Zr₂SiAsSe₂ (#115) by r2SCAN → theoretical band gap 0.00 eV
FeB-type titanium monosilicide(110) slab by r2SCAN → vacuum work function 4.06 eV
Zr3Al3C5 (P63/mmc), interstitial Cl by r2SCAN (remark: for that concentration alone, with the framework broken) → E_bind (single Cl interstitial) -4.69 eV
Sc₆F (scandium fluoride) (#162) by r2SCAN → calculated density 3.18 g cm⁻³, cohesion energy 4.30 eV atom⁻¹, Fermi-level density of states 1.172 per eV per atom
Al2SbAs (P-4m2), start: r²SCAN by GW (G0W0 from r2SCAN) → theoretical band gap 1.63 eV
potassium pentachloronitrosylruthenate(II) (#62) by HSE06 → theoretical band gap 3.32 eV
SrSiO3 (P-1) by r2SCAN+rVV10 → enthalpy of formation -3.30 eV atom⁻¹ [expt.: SrSiO3 (C2/c): formation enthalpy = -1633.9 kJ/mol (298 K)]
W2Mo3Si3 (Ibam) by PBEsol → shear modulus μ 132 GPa, Young's modulus 341 GPa
GdPdAl (P-62m), (11-21) surface by r2SCAN → γ_surf 1.26 J/m²
RbAg₃Te₂ (rubidium silver telluride) (#12) by HSE06+D3 → theoretical E_g^dir 1.09 eV, theoretical energy gap including spin-orbit interaction 0.93 eV, calculated density 6.91 g cm⁻³, formation energy ΔE_cp relative to the most competing phases -16 meV atom⁻¹
Bi4SnTe7 (P-3m1) by vdW-DF3-opt2 → enthalpy of formation -0.23 eV atom⁻¹ [expt.: formation enthalpy = -255.8 kJ/mol (298 K, EMF)]
Sb₈S₃ (#166) by r2SCAN+D4 → magnetization M 0.00 μB/atom
Bi₃AlS₆ (bismuth aluminum sulfide) (#11) by r2SCAN+rVV10 → magnetization M 0.00 μB/atom
titanite-type CaAlSiO₄F by a fit to the RPA's screening (on r2SCAN's bands) → range-separation parameter μ 1.47 Å⁻¹
Zr2ON2 (C2/m), V on Zr's site by r2SCAN, against HSE06's band edges → donor CTL below the CB minimum 0.93 eV, defect acceptor level above the valence band edge 2.38 eV, depth of the deepest CTL from the closest band edge 0.93 eV
C15 ScFe₂ by r2SCAN → maximum local magnetic moment 2.46 Bohr magnetons, magnetization 0.89 T, magnitude of the spin polarization at the Fermi level 30 %, E(lowest non-FM order) − E(FM) 151 meV per magnetic atom [expt.: ScFe2 (P63/mmc): net moment = 0.773 μB/atom (at 4 K, from magnetisation isotherms, on a powder)]
K₃AuTe (potassium gold telluride) (#62) by r2SCAN → magnetization M 0.00 μB/atom
BaPt2SnBi (P21/m) by r2SCAN → volume 25.3 Å³ per atom
zirconium monosulfide (#194) by RPA on RPBE's orbitals, for r2SCAN+rVV10's lowest face → E_surf (RPA) 1.52 J/m²
GeAs₂Se₄ (#166) by HSE06 → theoretical E_g^dir 0.85 eV, theoretical energy gap including spin-orbit interaction 0.77 eV
MgPt₂Ge (magnesium platinum germanide) (#194) by r2SCAN → calculated density 12.15 g cm⁻³, formation energy ΔE_cp relative to the most competing phases 60 meV atom⁻¹, cohesion energy 4.88 eV atom⁻¹, Fermi-level density of states 0.38 per eV per atom
ScZr₂N₃ (scandium zirconium nitride) (#164) by r2SCAN → shear modulus μ 169 GPa, Young's modulus 412 GPa
Cd3Zn2TeSe4 (Imm2), interstitial S by r2SCAN+rVV10 → E_bind (single S interstitial) -1.03 eV, relaxation volume of one S interstitial 15.6 Å^3, change in total magnetic moment of the cell on adding one S atom 0.00 Bohr magnetons
Nb-Zn-Al compound NbZn₂Al (#123) by r2SCAN → calculated density 6.93 g cm⁻³, formation energy ΔE_cp relative to the most competing phases -26 meV atom⁻¹, cohesion energy 3.57 eV atom⁻¹, Fermi-level density of states 0.21 per eV per atom
tetragonal silver indium sulfide by r2SCAN+rVV10 → theoretical band gap 0.79 eV [expt.: band gap = 1.9 eV (chalcopyrite, direct, at unspecified low temperature, electroreflectance)]
CsZr₂Cl₉ (cesium zirconium chloride) (#13), start: r²SCAN by G0W0 from r2SCAN → smallest direct energy gap from single-shot GW with r²SCAN orbitals and eigenvalues 6.23 eV, difference between the direct and fundamental band gaps (G0W0 from r2SCAN) 0.07 eV
Mn5SiB2 (I4/mcm) by r2SCAN → volume 10.1 Å³ per atom
Ta-Ni-Cu compound Ta₄Ni₉Cu₃ (#25) by r2SCAN → magnetization M 0.00 μB/atom
Sb₃AsS₆ (#26), Pd atom occupying a Sb lattice site (Pd_Sb) by the study of a defect (r2SCAN+rVV10, against HSE06's band edges) → formation energy of the defect with the Fermi level at mid-gap, under growth conditions that favour it 1.02 eV
L10 CuAu (P4/mmm), (101) surface by r2SCAN (remark: on (101), N next to Cu, H to Au and Cu) → DFT-r2SCAN reaction barrier for NH₃ dissociation from the adsorbed molecular precursor 1.86 eV, DFT-r2SCAN reaction barrier for NH₃ dissociation starting from the free molecule and clean surface 1.35 eV, r²SCAN transition state energy for dissociative chemisorption of NH₃ 1.354 eV
Dy-Au-Zn compound Dy₃Au₄Zn₂ (#62) by r2SCAN+rVV10 (remark: 4f moments left out) → magnetization M 0.00 μB/atom
Ag2CdSnSe3S (Cm), interstitial Cl by r2SCAN+rVV10, against HSE06's band edges → donor CTL below the CB minimum 0.36 eV, defect acceptor level above the valence band edge 0.46 eV, depth of the deepest CTL from the closest band edge 0.36 eV